formula, symmetry, system, expt., functional, remark, result
Co, Fm-3m, -, "Co (cubic close-packed (fcc), nanocrystalline, Fm-3m): ordered moment 1.8 μB (film, 21.6 nm, for Co, 300 K, SQUID magnetometry)", WC, -, electronic DOS in a window of about ±0.2 eV centered on the Fermi energy 1.119 states/eV per atom; average electron speed at the Fermi level 3.886 10⁵ m/s; spin polarization near E_F -73.26 %; maximum spin magnetic moment on a single atom 1.730 μ_B
Co2VSi, Fm-3m, -, -, r²SCAN, -, electronic DOS in a window of about ±0.2 eV centered on the Fermi energy 0.629 states/eV per atom; average electron speed at the Fermi level 2.351 10⁵ m/s; spin polarization near E_F 99.88 %; maximum spin magnetic moment on a single atom 1.188 μ_B
Nb (niobium metal), -, -, -, PW91, -, electronic DOS in a window of about ±0.2 eV centered on the Fermi energy 1.558 states/eV per atom; average electron speed at the Fermi level 5.489 10⁵ m/s
ε-tantalum mononitride, P-62m, "ε = +1.6% along [0001], all other strain components zero", -, PBEsol, -, electronic DOS in a window of about ±0.2 eV centered on the Fermi energy 0.100 states/eV per atom; energy difference ΔE with respect to the unstrained lattice 5.784 meV atom⁻¹; stress along the uniaxial loading direction (positive for tension) 10.65 GPa
cubic cuprous telluride, -, -, -, PBE+D4, -, electronic DOS in a window of about ±0.2 eV centered on the Fermi energy 0.060 states/eV per atom; elastic constant C11 75.94 GPa; elastic constant C12 86.25 GPa; elastic constant C44 -9.91 GPa
L21 InFeCo2, -, -, -, PBEsol, doubtful, electronic DOS in a window of about ±0.2 eV centered on the Fermi energy 0.341 states/eV per atom; spin polarization near E_F 23.91 %
WTa2CN2, Amm2, -, -, RPBE, -, electronic DOS in a window of about ±0.2 eV centered on the Fermi energy 0.054 states/eV per atom
NiPt2CoSi4, Pm, -, -, LDA, -, electronic DOS in a window of about ±0.2 eV centered on the Fermi energy 0.300 states/eV per atom
WMoN2, P-3m1, +2% biaxial strain in the (0001) plane, -, PBE, -, electronic DOS in a window of about ±0.2 eV centered on the Fermi energy 0.461 states/eV per atom; average electron speed at the Fermi level 6.929 10⁵ m/s; mean in-plane stress σ_∥ (positive = tensile) 12.07 GPa
MoZrSe3Te, P3m1, -, -, rev-vdW-DF2, -, electronic DOS in a window of about ±0.2 eV centered on the Fermi energy 0.500 states/eV per atom
FeNi3, R-3m, biaxially strained by +2% in the (0001) plane, "unstrained FeNi3 (Cu3Au type, Pm-3m): ordered moment 2.99 μB (for Fe, ordered state)", PBE, -, electronic DOS in a window of about ±0.2 eV centered on the Fermi energy 1.223 states/eV per atom; average electron speed at the Fermi level 2.658 10⁵ m/s; spin polarization near E_F -70.27 %; maximum spin magnetic moment on a single atom 2.538 μ_B
Pb2SnRuO6, P4/mmm, -, -, PBEsol, -, electronic DOS in a window of about ±0.2 eV centered on the Fermi energy 0.357 states/eV per atom; spin polarization near E_F 10.79 %; maximum spin magnetic moment on a single atom 0.788 μ_B
CrN, P-6m2, -, -, PBE, -, electronic DOS in a window of about ±0.2 eV centered on the Fermi energy 0.711 states/eV per atom; average electron speed at the Fermi level 3.287 10⁵ m/s
CuNi, Pm-3m, -, -, PBE, doubtful, electronic DOS in a window of about ±0.2 eV centered on the Fermi energy 1.240 states/eV per atom; spin polarization near E_F -49.82 %
bcc ruthenium metal, -, -, -, r²SCAN, -, electronic DOS in a window of about ±0.2 eV centered on the Fermi energy 1.806 states/eV per atom; average electron speed at the Fermi level 3.944 10⁵ m/s
fluorite-type Ga2Pt, -, -, -, vdW-DF-cx, -, electronic DOS in a window of about ±0.2 eV centered on the Fermi energy 0.411 states/eV per atom; average electron speed at the Fermi level 10.05 10⁵ m/s
Co3RuSi4, R3, -, -, PBEsol, -, electronic DOS in a window of about ±0.2 eV centered on the Fermi energy 0.604 states/eV per atom; spin polarization near E_F -36.75 %; maximum spin magnetic moment on a single atom 0.249 μ_B
MnHfSr2O6, P4/mmm, -, -, r²SCAN, not the ground state; doubtful, electronic DOS in a window of about ±0.2 eV centered on the Fermi energy 0.128 states/eV per atom; spin polarization near E_F -11.25 %
rock salt hafnium mononitride, Fm-3m, biaxially strained by -1.5% in the (001) plane, -, SCAN, -, electronic DOS in a window of about ±0.2 eV centered on the Fermi energy 0.282 states/eV per atom; average electron speed at the Fermi level 11.47 10⁵ m/s; energy difference ΔE with respect to the unstrained lattice 11.02 meV atom⁻¹; mean in-plane stress σ_∥ (positive = tensile) -11.13 GPa
AgNiAu2, F-43m, -, -, LDA, doubtful, electronic DOS in a window of about ±0.2 eV centered on the Fermi energy 0.453 states/eV per atom
WVN2, R-3m, -, -, PBEsol, doubtful, electronic DOS in a window of about ±0.2 eV centered on the Fermi energy 0.752 states/eV per atom; average electron speed at the Fermi level 3.798 10⁵ m/s
hcp Y, P63/mmc, +1.2% biaxial strain in the (0001) plane, -, PBEsol, -, electronic DOS in a window of about ±0.2 eV centered on the Fermi energy 1.902 states/eV per atom; average electron speed at the Fermi level 2.697 10⁵ m/s; energy difference ΔE with respect to the unstrained lattice 2.187 meV atom⁻¹; mean in-plane stress σ_∥ (positive = tensile) 1.003 GPa
ReWSe4, Cm, "(100) in-plane biaxial strain of +1.6%, no out-of-plane cell relaxation", -, PBE+D3(BJ), -, electronic DOS in a window of about ±0.2 eV centered on the Fermi energy 0.422 states/eV per atom; energy difference ΔE with respect to the unstrained lattice 5.852 meV atom⁻¹; mean in-plane stress σ_∥ (positive = tensile) 2.785 GPa
Al2CuCo2, R-3m, biaxially strained by -2.4% in the (0001) plane, -, PBE, -, electronic DOS in a window of about ±0.2 eV centered on the Fermi energy 1.117 states/eV per atom; spin polarization near E_F -56.75 %; maximum spin magnetic moment on a single atom 1.293 μ_B
Bi2RuVO6, P4/mmm, -, -, LDA, -, electronic DOS in a window of about ±0.2 eV centered on the Fermi energy 0.659 states/eV per atom; spin polarization near E_F 40.44 %; maximum spin magnetic moment on a single atom 0.631 μ_B
CoSb2 (cobalt diantimonide), Pnnm, "ε_[010] = -1%, uniaxial", -, PBEsol, -, electronic DOS in a window of about ±0.2 eV centered on the Fermi energy 0.318 states/eV per atom; energy difference ΔE with respect to the unstrained lattice 1.553 meV atom⁻¹; stress along the uniaxial loading direction (positive for tension) -2.472 GPa
Sn2TaS6, P-3m1, -, -, PBE+D3(BJ), -, electronic DOS in a window of about ±0.2 eV centered on the Fermi energy 0.232 states/eV per atom
WNb2Ta2P5, R-3m, -, -, PBEsol, -, electronic DOS in a window of about ±0.2 eV centered on the Fermi energy 0.724 states/eV per atom
ReTiS2Te2, P3m1, -, -, PBEsol, -, electronic DOS in a window of about ±0.2 eV centered on the Fermi energy 0.766 states/eV per atom
AgBiSe2, P4/mmm, -, -, PBE, -, electronic DOS in a window of about ±0.2 eV centered on the Fermi energy 0.274 states/eV per atom
HfSe2 (hafnium(IV) selenide), P-3m1, in the unit cell of HfS2, -, r²SCAN, -, electronic DOS in a window of about ±0.2 eV centered on the Fermi energy 0.048 states/eV per atom
delta-niobium mononitride, -, P = 12 GPa, -, PBE, -, electronic DOS in a window of about ±0.2 eV centered on the Fermi energy 0.437 states/eV per atom; average electron speed at the Fermi level 8.752 10⁵ m/s